Simulation summary

Q: What does PET-MAD-S 1.6 (machine-learned potential) give for CaZnF4 (I41/a)?
A: The atomic volume is 13 Å^3/atom.
Experiment gives CaZnF4 (I41/a) a volume of 13.00 Å³/atom (diffraction).

Task: estimate the r2SCAN result for the (010) orthorhombic CoNiAl2 surface (Pmc21, #26) (4.9 Å thick film).
Answer: DOS within ~0.2 eV of EF 0.451 states/eV per atom